Calculations on rock salt scandium antimonide in Fm-3m with PET-OMAD-S (machine-learned potential) yield a shear modulus (Hill average) of 36.36 GPa, a Young's modulus (Hill average) of 92.57 GPa, an elastic constant C11 of 166.9 GPa, an elastic constant C12 of 18.55 GPa, an elastic constant C44 of 21.57 GPa and a Poisson's ratio (Hill average) of 0.273.
Calculations on α-hafnium (pressurized to 6 GPa) with LDA yield a volume of 19.9 Å³ per atom. As measured, Hf (P63/mmc) at ambient pressure has a volume of 22.38 Å³/atom (diffraction).
With PET-MAD-S 1.6 (machine-learned potential), we obtain for CaMg2As2 in P-3m1 ((0001)-plane biaxial strain: +1.5%, cell clamped out of plane) an energy relative to the unstrained cell of 4.356 meV/atom and a mean in-plane stress, positive in tension of 1.932 GPa.
Calculations on body-centered tetragonal indium (+1.5% (001) biaxial strain) with PET-OMAD-S (machine-learned potential) (remark: doubtful) yield an energy relative to the unstrained cell of 0.234 meV/atom and a mean in-plane stress, positive in tension of 0.099 GPa.
With PBEsol, we obtain for AlB2-type HfB2 in P6/mmm (remark: doubtful) a phonon-limited resistivity at 300 K of 4.7 μΩ cm. Experimentally, it has a resistivity of 8.8 μΩ cm (293 K).
Calculations on GaBP2 in P-4m2 with PBEsol0 yield a computed smallest direct gap of 2.089 eV.
Calculations on Sc2GaN3 in I4/mmm (-4.5% uniaxial strain parallel to [001]) with PBEsol yield a lattice constant a of 3.168 Å, a lattice constant c of 12.54 Å, a density of 5.320 g/cm³, a mean distance to the nearest neighbour of 2.050 Å, a shortest distance from Sc to its first shell of neighbours of 2.055 Å and a longest distance from Sc to its first shell of neighbours of 2.240 Å.
Calculations on AlB2-type scandium diboride with r²SCAN yield a lowest optical phonon at the zone centre (negative if imaginary) of 418.9 cm⁻¹, a resistivity from phonons at 300 K (in the basal plane) of 8.464 μΩ cm, a resistivity from phonons at 300 K (along c) of 9.411 μΩ cm, an electron-phonon coupling constant λ of 0.319 and an electrons' mean free path at 300 K of 13.44 nm. As measured, it has a resistivity of 15 μΩ cm (295 K) and a resistivity of 55 μΩ cm (293 K, approximate, read from a figure).
With PBE, we obtain for AlBN2 in P-4m2 (-2% (110) biaxial strain) a hole mass (harmonic mean over directions) of 0.713 m_e.
With LDA, we obtain for Cu2CdSnTe4 in I-42m a computed band gap of 0.00 eV.
With PET-OMAD-S (machine-learned potential), we obtain for OsC2 in Pmmn a volume of 11.2 Å³ per atom.
Calculations on AlBP2 in P-4m2 (-1.5% (110) biaxial strain) with PBE0@PBE yield a computed band gap of 1.81 eV.
Calculations on Ru3Rh in P-6m2 with LDA (remark: doubtful: it includes the strain energy of another functional's geometry) yield a formation energy of 0.00 eV per atom.
With r²SCAN, we obtain for Ta2VWC2 in P3m1 an elastic constant C33 of 501.1 GPa, an elastic constant C44 of 115.2 GPa, a Poisson's ratio (Hill average) of 0.280, a longitudinal speed of sound in a polycrystal of 5.831 km/s, a transverse speed of sound in a polycrystal of 3.224 km/s and an elastic Debye temperature of 458.1 K.
Calculations on InAl2PAs2 in I-4m2 with PBEsol+D3(BJ) (remark: doubtful) yield an electron effective mass of 0.33 electron masses.
Calculations on ordered Na1.75Li0.25Se in P-43m with LDA yield an electron effective mass of 0.23 electron masses.
Calculations on marcasite-type FeSe2 in Pnnm (-1% uniaxial strain along [001]) with PBEsol yield a volume of 15.8 Å³ per atom. Experimentally, unstrained FeSe2 (Pnnm) has a volume of 16.52 Å³/atom (198 K, diffraction).
With PBEsol, we obtain for LiPtGa2 in Fm-3m an elastic constant C44 of 71.96 GPa and a Poisson's ratio (Hill average) of 0.359.
Calculations on NbV in Pm-3m with PET-OMat-S (machine-learned potential) (remark: without LO-TO splitting) yield a highest zone-center phonon of 233 cm⁻¹.
With r²SCAN, we obtain for Al3BN4 in P-43m a computed band gap of 4.01 eV.
With r²SCAN, we obtain for WSiC2 in P3m1 a resistivity times mean free path, ρλ (in the basal plane) of 16.83 10⁻¹⁶ Ω m² and a resistivity times mean free path, ρλ (along c) of 19.32 10⁻¹⁶ Ω m².
Calculations on germanium carbide (GeC) in R-3m with r2SCAN+D3(BJ) yield a computed smallest direct gap of 1.963 eV.
With PBEsol, we obtain for Ruddlesden-Popper strontium orthotitanate (-2% (001) biaxial strain) a hole mass (harmonic mean over directions) of 1.370 m_e, an energy relative to the unstrained cell of 10.40 meV/atom and a mean in-plane stress, positive in tension of -6.239 GPa.
With PBEsol, we obtain for AlBAs2 in R3m (+1.6% (0001) biaxial strain) a strain normal to the (0001) plane of -0.616 %.
Calculations on cubic aluminum phosphide (pressurized to 1.5 GPa) with PBEsol yield a bulk modulus of 93 GPa. Measurements on AlP (F-43m) at ambient pressure find a bulk modulus of 95 GPa.
Calculations on KYS2 in R-3m (+0.75% biaxial strain in the (0001) plane) with PBEsol yield a shear modulus (Hill average) of 29.72 GPa, a Young's modulus (Hill average) of 73.19 GPa, an elastic constant C11 of 94.31 GPa, an elastic constant C12 of 24.41 GPa and an elastic constant C13 of 24.89 GPa.
With PBEsol, we obtain for dicalcium nitride (Ca2N) in R-3m (+0.75% (0001) biaxial strain) a volume of 23.5 Å³ per atom. In experiments on unstrained Ca2N (R-3m), the volume is 24.02 Å³/atom (298 K, diffraction).
Calculations on B1 strontium oxide with PBEsol yield a computed smallest direct gap of 3.274 eV. Measurements on it find a smallest direct gap of 5.79 eV (NaCl type, single crystal, 2 K, direct gap at X point).
With PBE+SOC, we obtain for Pd in Fm-3m (at 8 GPa) a density of states within about 0.2 eV of the Fermi level of 1.995 states/eV per atom and a mean Fermi velocity of 2.924 10⁵ m/s.
With PBEsol, we obtain for antifluorite Li2Se in Fm-3m (at 4 GPa) a lowest optical phonon at the zone centre (negative if imaginary) of 338.4 cm⁻¹, a mean lattice thermal conductivity at 300 K of 20.90 W/(m K) and a mean lattice thermal conductivity at 300 K with a single isotope of each element of 24.57 W/(m K).
Calculations on PdAsSe in P213 with LDA yield a volume of 18.3 Å³ per atom. Measurements on it find a volume of 18.87 Å³/atom (diffraction).
With rev-vdW-DF2, we obtain for silicon carbide (SiC) in P-6m2 ((0001)-plane biaxial strain: -1.5%, cell clamped out of plane) an energy relative to the unstrained cell of 14.16 meV/atom and a mean in-plane stress, positive in tension of -11.18 GPa.